Within PET-OMat-S (machine-learned potential), the orthorhombic Ba2PdO3(010) surface in Immm (4.1 Å thick) is found to have a surface energy of 0.64 J/m².

Boron substituting for sulfur in cubic Pt3Bi2S2 in I213 (1/8 substitution) was studied in PBE, where its substitution energy equals 1.86 eV.

Within PBEsol, S substituting for Cl in Rb2MoAgCl6 in Fm-3m (1 in 18) is found to have a substitution energy of 1.22 eV.

Within HSE06, rhombohedral Pb2SSe in R-3m is found to have a calculated band gap of 0.93 eV. In the lab, PbS0.5Se0.5 (alloy, Fm-3m) shows a band gap of 0.33 eV (300 K).

Within LDA, osbornite (TiN) is found to have a density of states within about 0.2 eV of the Fermi level of 0.405 states/eV per atom and a mean Fermi velocity of 7.264 10⁵ m/s.

rhombohedral PtAu in R-3m was studied in PBEsol, where its lattice constant a equals 2.803 Å, its lattice constant c equals 14.05 Å, its density equals 20.44 g/cm³, its mean distance to the nearest neighbour equals 2.803 Å and its shortest distance between two atoms equals 2.803 Å.

the cubic MgZrRuGa(110) surface in F-43m (6.8 Å thick) was studied in PBEsol, where its calculated band gap equals 0.00 eV.

Within PBEsol, Bi8O8TeSe3 in C2/m is found to have a bulk modulus of 85 GPa.